Calculated properties

La5GaSe4 (I4/m)
functional: r2SCAN+rVV10
modulus of elasticity in shear: 37.1 GPa
Young's modulus: 94.3 GPa
Poisson ratio (ν): 0.27
ρ: 6.23 g/cc
B: 68.4 GPa
A^U: 1.9

Zr2Pd9Ga (P4/mmm)
functional: r2SCAN
modulus of elasticity in shear: 78.2 GPa
Young's modulus: 205 GPa
Poisson ratio (ν): 0.31
ρ: 10.8 g/cc
B: 181 GPa
A^U: 0.32

T2-phase Nb5GeB2
functional: r2SCAN
modulus of elasticity in shear: 150 GPa
Young's modulus: 366 GPa
Poisson ratio (ν): 0.22
ρ: 8.04 g/cc
B: 221 GPa
A^U: 0.05

Ba2CuTeO6 (P-1)
functional: r2SCAN
modulus of elasticity in shear: 43.5 GPa
Young's modulus: 113 GPa
Poisson ratio (ν): 0.30
ρ: 6.55 g/cc
B: 92.1 GPa
A^U: 0.72

LaAuSb2 (I4/mmm)
functional: r2SCAN+rVV10
modulus of elasticity in shear: 36.3 GPa
Young's modulus: 93.7 GPa
Poisson ratio (ν): 0.29
ρ: 9.23 g/cc
B: 73.9 GPa
A^U: 0.19

MgNi2O4 (C2/m)
functional: r2SCAN+U
modulus of elasticity in shear: 66.4 GPa
Young's modulus: 177 GPa
Poisson ratio (ν): 0.34
ρ: 4.91 g/cc
B: 181 GPa
A^U: 1.3

FeCo3B4 (Pm)
functional: r2SCAN
modulus of elasticity in shear: 157 GPa
Young's modulus: 400 GPa
Poisson ratio (ν): 0.27
ρ: 7.46 g/cc
B: 292 GPa
A^U: 0.28

alpha-magnesium sulphate
functional: r2SCAN
modulus of elasticity in shear: 55.6 GPa
Young's modulus: 134 GPa
Poisson ratio (ν): 0.21
ρ: 3.02 g/cc
B: 71.2 GPa
A^U: 0.41
measured: density = 2.93 g/cm³, bulk modulus = 64.11 GPa (neutron powder diffraction to 6.4 GPa at room temperature)

MnAu4 (I4/m)
functional: r2SCAN
modulus of elasticity in shear: 32.0 GPa
Young's modulus: 89.3 GPa
Poisson ratio (ν): 0.39
ρ: 16.4 g/cc
B: 142 GPa
A^U: 0.89
measured: density = 16.7 g/cm³ (ordered tetragonal)

La2Pd8B (Amm2)
functional: r2SCAN
modulus of elasticity in shear: 36.5 GPa
Young's modulus: 100 GPa
Poisson ratio (ν): 0.37
ρ: 9.70 g/cc
B: 131 GPa
A^U: 1.1

MgCu2-type NdPt2
functional: r2SCAN
modulus of elasticity in shear: 74.6 GPa
Young's modulus: 195 GPa
Poisson ratio (ν): 0.31
ρ: 15.2 g/cc
B: 168 GPa
A^U: 0.19

TbPdSb (P63/mmc)
functional: r2SCAN
modulus of elasticity in shear: 32.3 GPa
Young's modulus: 87.1 GPa
Poisson ratio (ν): 0.35
ρ: 9.37 g/cc
B: 88.2 GPa
A^U: 0.49